First-principles data

| formula | symmetry | case | lab value | method | result |
|---|---|---|---|---|---|
| grossite CA2 | - | - | bulk modulus 123 GPa (single crystal, high-pressure synchrotron single-crystal X-ray diffraction) | DFT-r2SCAN | B0 123 GPa |
| WV7(01-12) surface | R-3m | - | - | DFT-r2SCAN | WF 4.69 eV |
| V13Rh3 | Amm2 | - | - | DFT-r2SCAN | B0 220 GPa |
| KSbP2S6 | P2_1 | - | - | DFT-r2SCAN | theoretical density 2.69 g cm⁻³; signed distance to the hull of all other phases (positive above) -25 meV per atom; atomization energy per atom 3.37 eV atom⁻¹ |
| TiCo6Ge6 | P6/mmm | - | - | DFT-r2SCAN | theoretical density 8.50 g cm⁻³; signed distance to the hull of all other phases (positive above) 76 meV per atom; atomization energy per atom 4.48 eV atom⁻¹; N(EF) 0.40 per eV per atom |
| Cd2HgTe3 | Cc | - | - | DFT-r2SCAN | V/N 35.3 A^3/atom |
| MoMnAs2 | P21/m | (101) surface | - | DFT-r2SCAN | γ_surf 0.86 J m⁻² |
| Al8Fe4Ca | I4/mmm | - | - | DFT-r2SCAN | B0 101 GPa |
| CuGe2As3 | Cc | - | - | DFT-HSE06 | computed smallest direct gap 0.12 eV |
| FeMn3Ge2 | Ibam | - | - | DFT-r2SCAN | maximum local magnetic moment 3.72 μB; magnetisation μ0M 0.00 T; magnitude of the spin polarization at the Fermi level 0.00 %; magnetic energy difference ΔE = E_other − EFM (lowest-energy other order) -18 meV per magnetic atom |
| InScTe2 | R-3m | - | - | r²SCAN+rVV10 | magnetic moment 0.00 μ_B/atom |
| GaNaK2P2 | Ibam | - | - | DFT-r2SCAN | B0 27 GPa |
| rhombohedral BiFeO3 | R3c | - | - | G0W0 from HSE06 | spin-conserving Eg^dir (G0W0/HSE06) 3.99 eV; CBM spin splitting ΔE_CBM (G₀W₀/HSE06) 0.00 eV; G₀W₀(HSE06) fundamental gap 3.88 eV; exchange splitting of the valence band maximum from G0W0 on top of HSE06 0.00 eV |
| Hf2Rh | Fd-3m | - | - | DFT-r2SCAN | shear modulus 50 GPa; elastic modulus 136 GPa |
| magnesium germanium diphosphide | I-42d | type: NaFeO2 | - | the relaxation of a second structure type (LDA) | volume difference of the α-NaFeO2-type polymorph relative to the original structure -20.0 %; DFT band gap change on transformation to the α-NaFeO2-type structure -1.24 eV |
| PdTe5 | P2/m | - | - | DFT-r2SCAN | shear modulus 18 GPa; elastic modulus 46 GPa |
| Sc2Ba9Si6O24 | R-3 | - | - | DFT-r2SCAN | V/N 15.1 A^3/atom |
| ordered MgSe0.5S0.5 | R3m | - | - | diffusion Monte Carlo on cohesion (with LDA's fixed nodes) | atomisation energy per atom calculated with diffusion QMC 3.73 eV atom⁻¹ |
| CdCu2GeTe2Se2(100) surface | C2 | - | - | DFT-r2SCAN | γ_surf 0.30 J m⁻² |
| HgFe2O4 | Fd-3m | (111) surface | - | DFT-r2SCAN | γ_surf 1.12 J m⁻² |
| CdLiAs | P4/nmm | - | - | DFT-r2SCAN | formation enthalpy -0.45 eV atom⁻¹ |
| pyrite-type copper diselenide | - | - | - | DFT-r2SCAN | mean Li half-cell voltage on discharge to 0.05 V 1.83 V; capacity for lithium uptake on discharge to 0.05 V 545 mAh/g; ΔV/V (Li half-cell, discharged to 0.05 V) 121 % |
| CuK6Si2O8 | P-1 | - | - | r²SCAN+rVV10 | formation enthalpy -2.23 eV atom⁻¹ |
| ScAsO3 | R3c | - | - | DFT-r2SCAN | V/N 12.5 A^3/atom |